Calculated properties

formula & space group & system & functional & calculated band gap [eV] & observed \\
\hline
Xe & #229 & - & GW (G0W0 from HSE06) & 9.89 & Xe (Fm-3m): optical gap = 8.36 eV (n=1 exciton in VUV absorption) \\
SrCaMg$_2$Ag$_4$ & #25 & - & HSE06 hybrid DFT & 0.00 & - \\
Pt$_5$S$_3$Se$_6$Te & #156 & (0001) biaxial strain, ε = +1.5% & rev-vdW-DF2 & 0.00 & - \\
BiCl$_3$ & #59 & - & optPBE-vdW & 3.15 & - \\
BaCaMn4As4 & Pm & -1% biaxial strain in the (001) plane & HSE06 hybrid DFT & 0.00 & - \\
PtNi$_5$ & #189 & - & DFT (PBEsol) & 0.00 & - \\
1T-SiTe$_2$ & - & +1.2% [1$\bar{1}$00] uniaxial strain & HISS & 0.00 & - \\
CI3F3Sn & C2/m & - & HSEsol & 2.59 & - \\
MoTe2 & P21/m & at 1 GPa & PBEsol+DMFT & 0.00 & MoTe2 (P21/m): band gap = 0.01 eV (film, 1 layer, Arrhenius fit of resistance near charge neutrality) \\
Sn3SeTe2 & I4/mmm & on the lattice of Pb3SeTe2 & HSE06 hybrid DFT & 0.00 & - \\
Mo2Hf2C3 & R3m & - & r2SCAN meta-GGA & 0.00 & - \\
Ge$_3$S$_2$Te$_4$ & #156 & same cell size and shape as Hf$_3$S$_2$Te$_4$ & r2SCAN+rVV10 & 0.00 & - \\